First-principles data

According to r2SCAN+rVV10, Al₃Cu₃Ir₂NiHf₃ (Imm2, orthorhombic) has a mean atomic volume of 14.8 A^3/atom.
According to WC, AgBa₂P (R3m, rhombohedral) has a calculated direct band gap of 0.936 eV.
According to PBEsol, InTi₂NbB (P4/mmm, tetragonal) has a C33 of 324.9 GPa, a C44 of 58.08 GPa, a polarization-averaged intraband plasma energy of 2.848 eV, an ω_p (basal plane) of 2.731 eV, an intraband plasma frequency ω_p (E ∥ c) of 3.069 eV and a bulk resistivity × MFP, directional mean of 14.78 10⁻¹⁶ Ω m².
At the PBEsol level, Ag₅Sc (P6̄2m, hexagonal) shows a bulk modulus B_0 of 110 GPa.
According to PBEsol, Zr₂HfCN₂ (Imm2, orthorhombic) has a bulk modulus B_0 of 263 GPa.
According to HSE06, Ag₄ScY (C2/m, monoclinic) has a ΔE_f of -0.32 eV per atom.
According to BEEF-vdW, Zn₂PdNiAs₂ (P4̄m2, tetragonal) has a mean atomic volume of 17.0 A^3/atom.
At the HSE06 level, In₂AuBaGe (I4mm, tetragonal) shows a calculated band gap of 0.00 eV.
Experiment gives KInSe2 (C2/c) an optical gap of 2.71 eV (at an unstated temperature, from a Tauc plot of absorption, on a film). According to rev-vdW-DF2, KInSe2 (P-3m1) (on the lattice of KScSe2) has a calculated direct band gap of 1.311 eV.
According to r²SCAN, BaSrF2 (C2/m) has a lattice parameter a of 7.716 Å, a lattice parameter b of 4.448 Å, a unit cell dimension c of 7.103 Å, a density of 3.845 g/cc, a mean nearest-neighbour distance of 2.502 Å and an avg. distance from Sr to its 2 NNs of 2.431 Å.
At the WC level, Rh₃SmC (Pm3̄m, cubic) shows a calculated band gap of 0.00 eV.
According to PET-OMat-S (machine-learned potential), NiFe₃Hf₈ (P422, tetragonal) has a bulk modulus B_0 of 126 GPa.
In experiments on Zn (P63/mmc), the volume is 15.21 Å³/atom (diffraction). At the MS1 level, hexagonal close-packed Zn (started as Cmcm) shows a mean atomic volume of 14.4 A^3/atom.
According to PBEsol, HgCd₅Se₃Te₃ (P3m1, trigonal) has a C44 of 11.59 GPa, a ν_VRH of 0.364, a polycrystalline longitudinal sound velocity of 3.217 km s⁻¹, a polycrystalline transverse sound velocity of 1.488 km s⁻¹ and a θ_D^el of 158.6 K.
Experimentally, SiC (F-43m) has an electronic permittivity of 6.52 (3C, 300 K) and a refractive index of 2.64 (β (zincblende)). Experimentally, SiC (moissanite, P63mc) has a size of the birefringence of 0.043 (synthetic). According to AK13, 3C-SiC (F4̄3m, cubic) has an ε_∞ (isotropic average) of 6.386, a directionally averaged long-wavelength refractive index of 2.527 and an optical anisotropy Δn (n_e − n_o) of 0.000.
At the HSE06 level, Nb₃C₂ (P4/mbm, tetragonal) (remark: without LO-TO splitting) shows a highest optical phonon frequency at Γ of 559 cm-1.
At the mTASK level, Ag3TaTe4 (P-43m) shows a m_e* of 1.20 m0.
At the r²SCAN level, La3In2Ga (P-3m1) (+1.5% uniaxial strain along [11-20], other dimensions held) shows a lowest ω_opt(Γ) (< 0 if imaginary) of 58.93 cm-1.
At the SG4 level, InAuBa (P6̄m2, hexagonal) shows a ΔE_f of -0.54 eV per atom.
Experimentally, Ni3Nb (Pmmn) has a = 4.26, b = 5.116, c = 4.565 Å (diffraction, on the paper's own axes). According to r²SCAN, Ni₃Nb (Pmmn, orthorhombic) (+1% uniaxial strain along [010]) has a lattice parameter a of 4.206 Å, a lattice parameter b of 5.115 Å, a unit cell dimension c of 4.496 Å, a density of 9.236 g/cc, a mean nearest-neighbour distance of 2.509 Å and a shortest Ni–neighbor distance in the first coordination shell of 2.495 Å.
According to r²SCAN, W₂VNb (F4̄3m, cubic) has a ρ(300 K) of 8.0 micro-ohm cm.
At the PBEsol level, GaAl2As3 (I-4m2) (+2.4% biaxial strain in the (110) plane) shows an E(ε) − E(0) of 8.401 meV per atom and a direction-averaged in-plane stress σ_ip (positive for tension) of 2.425 GPa.
At the HSE12s level, SrSnN (P4/nmm) shows a calculated band gap of 0.00 eV.
According to SOGGA11, Sr2Ag2AsPO8 (Amm2) (remark: doubtful: it includes the strain energy of another functional's geometry) has an alloy formation enthalpy from the Cmcm parent compounds SrAgAsO₄ and SrAgPO₄ of 4.073 meV per atom.